Computed values

[HSE] triclinic PbSnSTe in P-1: calculated maximum bandgap in the neighbourhood of the Fermi energy = 0.397 eV, calculated E_LUMO − E_HOMO = 0.397 eV
[GGA-PBEsol] A15 Ti3Ir: formation energy = -0.59 eV atom⁻¹
[r²SCAN] monoclinic Cd3Zn14AuSe12Te6 in Cm: a-axis length = 15.59 Å, length of lattice vector b = 12.30 Å, lattice constant c = 9.986 Å
[GGA-PBEsol] tetragonal Hf-Fe-Cu compound Hf3Fe2Cu(110) in P4/mmm, 6.6 Å thick film: vacuum work function = 4.24 eV
[HSE] Fe4Al3 in I4/mmm, (001) surface, 9.8 Å film: net magnetization = 1.48 μB per atom
[r²SCAN] rhombohedral magnesium indium nitride Mg2InN(11-20) in R-3m, 6.4 Å thick film: vacuum work function = 3.63 eV
[PET-OMat-S (machine-learned potential)] monoclinic tantalum cobalt iridium germanide Ta4Co3IrGe4 in Pm: atomic volume = 14.6 Å³ per atom
[GGA-PBEsol] hexagonal Mn-Co compound Mn3Co(0001) in P63/mmc, 5.8 Å thick film (remark: doubtful): DOS within ~0.2 eV of EF = 1.222 states/eV per atom, near-EF spin polarization = -5.55 %, maximum spin magnetic moment on a single atom = 0.947 μ_B
[r2SCAN+SOC] Zr2SeS in Pc (remark: doubtful: the gap is so narrow that the bands may be crossed or inverted): calculated Eg = 0.04 eV
[r²SCAN] orthorhombic Pd-Au compound PdAu(100) in Pmma, 4.7 Å thick film: mean nearest-neighbour distance = 2.810 Å, vertical distance between the film's topmost and bottommost nuclei = 2.435 Å, shortest nearest-neighbor distance = 2.810 Å
[GGA-PBEsol] AgP3O8 in C2/m, (110) surface, 4.1 Å film: ionisation energy = 6.94 eV
[DFT-LDA] hexagonal Ca-Zn-Ga compound CaZn2Ga3 in P6/mmm, gold on the zinc site (Au_Zn), on 1 of 12 sublattice sites (remark: doubtful: it includes the strain energy of another functional's geometry): substitution energy E_sub = -0.77 eV
[OFR2] tetragonal Mg-W-Rh compound MgWRh6 in P4/mmm, neutral antisite tungsten on the rhodium sublattice (W_Rh) (site 1 of 2), 32-atom host supercell: DOS within ~0.4 eV of EF = 0.813 states/eV per atom
[r²SCAN] monoclinic zirconium titanium silicide Zr2Ti3Si4(010) in P21/c, 13.5 Å thick film: vacuum work function = 3.23 eV
[PET-OMat-S (machine-learned potential)] triclinic Ru-Ir-Cu-Al compound Ru3Ir2Cu2Al3 in P-1, neutral aluminum vacancy defect (Vac_Al) (8-fold site), 30-site supercell, all Δμ = 0 relative to the elemental phases: energy of formation = 3.91 eV
[vdW-DF3-opt1] Au2SnBi in Pmmn, (100) surface, 4.4 Å film: DOS within ~0.2 eV of EF = 0.426 states/eV per atom
[GGA-PBEsol] 2H-CuAlO2, sodium on the copper site (Na_Cu), 5.56% Na doping: calculated maximum bandgap in the neighbourhood of the Fermi energy = 1.870 eV, calculated E_LUMO − E_HOMO = 1.870 eV
[HSE] α-MoO3 in Pnma, lithium on the molybdenum site (Li_Mo), 12.5% Li doping (remark: doubtful): calculated maximum bandgap in the neighbourhood of the Fermi energy = 1.213 eV; vs experiment: undoped MoO3 (orthorhombic alpha-MoO3, Pnma): band gap 3.2 eV
[r²SCAN] monoclinic copper zirconium sulfide Cu2ZrS3 in C2/m: formation energy = -1.05 eV atom⁻¹
[r²SCAN] trigonal Rh-Au-Zn compound Rh2Au3Zn4(10-10) in P-3m1, 11.1 Å thick film: surface energy γ = 1.54 J m⁻²
[WC] hexagonal strontium nickel silicide SrNi3Si2 in P63/mmc: DOS within ~0.4 eV of EF = 0.500 states/eV per atom
[HSE03] tetragonal MnFe3Co2SnSi in P-4m2: DOS within ~0.4 eV of EF = 0.395 states/eV per atom, near-EF spin polarization = -26.94 %, maximum spin magnetic moment on a single atom = 3.315 μ_B
[r2SCAN0] NaCl-type SnTe, titanium on the tin site (Ti_Sn), on 1 of 16 sublattice sites: net magnetic moment of the simulation cell (spin only) = 2 μ_B, maximum spin magnetic moment on a single atom = 1.687 μ_B
[r²SCAN] hexagonal Pt-Au compound PtAu(10-10) in P63/mmc, 12.1 Å thick film: vacuum work function = 5.48 eV
[GGA-PBEsol] rhombohedral Sc-Pd-Au-Ga compound Sc4PdAu2Ga in R-3m, neutral antisite palladium on the scandium sublattice (Pd_Sc) (14-fold site), 32-site supercell, all Δμ = 0 relative to the elemental phases: energy of formation = 0.25 eV
[r²SCAN] tetragonal Ru-Rh-Pt compound RuRh2Pt(110) in P4mm, 5.7 Å thick film: DOS within ~0.2 eV of EF = 1.352 states/eV per atom
[r2SCAN+rVV10+SOC] cubic Mg-La-Cu-Ga compound MgLaCuGa in F-43m: DOS within ~0.4 eV of EF = 0.403 states/eV per atom
[SevenNet-l3i5 (machine-learned potential)] tetragonal zirconium cobalt germanide ZrCo4Ge6 in I-42m: lowest ω_opt(Γ) (< 0 if imaginary) = 75.62 cm⁻¹
[r²SCAN] tetragonal titanium molybdenum carbide Ti4MoC4(001) in I4/m, 8.6 Å thick film: DOS within ~0.2 eV of EF = 0.272 states/eV per atom
[CAM-B3LYP] triclinic yttrium ruthenium iodide Y6RuI10 in P-1 (remark: doubtful): calculated maximum bandgap in the neighbourhood of the Fermi energy = 3.401 eV
[HSE] monoclinic TiPtS2Se2 in Pm: calculated maximum bandgap in the neighbourhood of the Fermi energy = 1.070 eV, calculated E_LUMO − E_HOMO = 1.070 eV
[r2SCAN+SOC] B11 TiAu, zirconium on the gold site (Zr_Au), on 1 of 16 sublattice sites: DOS within ~0.4 eV of EF = 0.666 states/eV per atom